First-principles data

## cubic cesium germanium iodide (#221)
PBE+D3 results
calculated energy gap: 0.58 eV
experimental value: CsGeI3 (R3m): band gap 1.6 eV